Simulation summary

At the r2SCAN+rVV10 level, tetragonal Pt₃Mg [I4/mmm, #139] shows a heat of formation of -0.58 eV per atom. Experimentally, Pt3Mg (Pm-3m) has a formation enthalpy of -178 kJ/mol, or -0.4612 eV/atom (powder, 298 K, solution calorimetry in tin).
According to r²SCAN, cubic LuAP [Ia-3, #206] has a cell volume per atom of 11.3 Å³/atom.
According to r²SCAN, tetragonal strontium gallium tantalate [I4/m, #87] has a cell volume per atom of 12.3 Å³/atom. In experiments on it, the volume is 12.27 Å³/atom (298 K, diffraction).
According to r²SCAN, cubic Ti₃AlN₄ [Pm-3m, #221] has a crystallographic density D_x of 5.07 g cm⁻³, an energy above the convex hull of competing phases of 169 meV/atom, an E_coh of 6.30 eV per atom and a Fermi-level density of states of 0.37 per eV per atom.
According to LDA, hexagonal yttrium disilicide [P6/mmm, #191] has a crystallographic density D_x of 4.43 g cm⁻³, an energy above the convex hull of competing phases of 82 meV/atom and a Fermi-level density of states of 0.66 per eV per atom. As measured, it has a density of 4.265 g/cm³ (hexagonal, X-ray).
At the r²SCAN level, monoclinic indium sesquioxide [C2/m, #12] shows a cell volume per atom of 13.2 Å³/atom. Experiment gives In2O3 (R-3c) a volume of 12.61 Å³/atom (diffraction).
According to r2SCAN+rVV10, monoclinic Sn₃Se₄S [C2/m, #12] has a cell volume per atom of 32.5 Å³/atom.
According to r2SCAN+U, monoclinic PaNi₁₄Y₁₆TlO₅₆ [C2/m, #12] has a crystallographic density D_x of 6.04 g cm⁻³ and an energy above the convex hull of competing phases of 92 meV/atom.
According to HSE06, tetragonal PdMg₂Te₂ [I-42d, #122] has a computed energy band gap of 0.65 eV.
According to r2SCAN+rVV10, Cs2Pt2In [R-3m] has a heat of formation of -0.31 eV per atom.
According to BEEF-vdW, on RPBE's structures, the orthorhombic Ag₂Pt(101) surface [Immm, #71] (slab: large) has an E_ads of OH (BEEF-vdW) of 0.68 eV, an E_ads of OOH (BEEF-vdW) of 3.75 eV and a BEEF-vdW adsorption energy difference (OH minus OOH) of -3.07 eV.
At the r²SCAN level, the cubic SnPtLi₂(331) surface [F-43m, #216] shows a surface formation energy of 0.89 J/m2.
According to r²SCAN, Pr3Nd2Ge3 [P63/mcm] has a crystallographic density D_x of 6.67 g cm⁻³, an energy above the convex hull of competing phases of 21 meV/atom and a Fermi-level density of states of 0.75 per eV per atom.
According to HSE06, monoclinic NiMg₄Cu₄O₉ [C2/m, #12] has a heat of formation of -1.68 eV per atom.
According to r²SCAN, rhombohedral Mo₂Zr₉Ba₁₂O₃₆ [R-3m, #166] has a crystallographic density D_x of 6.19 g cm⁻³, an energy above the convex hull of competing phases of 4 meV/atom and an E_coh of 6.61 eV per atom.
According to r2SCAN+rVV10, triclinic LiB₂₂N₂₂ [P-1, #2] has a cell volume per atom of 8.8 Å³/atom.